DFT results

compound	space group	case	method	remark	highest zone-center phonon frequency [cm⁻¹]	experimental value
LuScZnIn	#139	+1.5% biaxial strain in the (110) plane	PET-MAD-S 1.6 (machine-learned potential)	without LO-TO splitting	189	-
ScGa5N6	#115	-	r2SCAN	without LO-TO splitting	741	-
SO2Cl2	Fdd2	at 2 GPa	rVV10	without LO-TO splitting	1334	-
LaCoNiP2	#119	-1% biaxial strain in the (001) plane	r2SCAN	without LO-TO splitting	365	-
HfPtPdAu	#119	-	r2SCAN	without LO-TO splitting	166	-
PdAg2I6	#162	-	WC	without LO-TO splitting	155	-
In2TeSe	#187	-	optPBE-vdW	without LO-TO splitting	199	-
Mg3Zn2Te5	I-4m2	+2.25% uniaxial strain along [001]	PBEsol	without LO-TO splitting	296	-
Na2RhO2F	#164	-	optB88-vdW	without LO-TO splitting	508	-
RbNaHgF6	P312	-	r2SCAN	doubtful: a missing or small moment may come from starting with too little spin, or none; without LO-TO splitting	452	-
CuNbF6	#225	-	PBEsol	without LO-TO splitting	632	-
C40 titanium disilicide	-	-	HSE06	without LO-TO splitting	397	-
indium antimonide	#136	-	PET-OMAD-S (machine-learned potential)	without LO-TO splitting	186	InSb (zinc blende, F-43m): highest zone-centre phonon 180 cm⁻¹ (Raman spectroscopy)
CaAuLiGe2	#119	-	PBEsol	without LO-TO splitting	369	-
GeSi3	#10	-	PET-OMat-S (machine-learned potential)	without LO-TO splitting	489	Si0.75Ge0.25 (diamond-type random alloy, Fd-3m): highest zone-centre phonon 502 cm⁻¹ (film, 300 K, Raman scattering)
NaAsF6	R-3	-	PET-OMAD-S+D3(BJ) (machine-learned potential)	without LO-TO splitting	676	-
V5Ni	#10	+1.5% biaxial strain in the (001) plane, other dimensions held	r2SCAN	without LO-TO splitting	292	-
MgSbSe2Br	#12	-	PET-OMat-S (machine-learned potential)	without LO-TO splitting	265	-
SrScS2Cl	#12	-	PBEsol	without LO-TO splitting	336	-
Pb3SnSe3Te	#160	-3% biaxial strain in the (0001) plane, other dimensions held	r2SCAN	doubtful: differences from other cells or methods may come from unequal k-meshes, smearings or other settings; without LO-TO splitting	163	-
GeTiO4	Cc	+1% biaxial strain in the (100) plane	PBEsol	without LO-TO splitting	1003	-
LaZrBiO6	#149	on the lattice of LaZrSbO6	r2SCAN+D3(BJ)-ATM	without LO-TO splitting	663	-
beta1-Cu3Al	#225	+2% biaxial strain in the (111) plane, other dimensions held	LDA	without LO-TO splitting	325	-
SrNiP	#187	-	MACE-MPA-0 (machine-learned potential)	without LO-TO splitting	277	-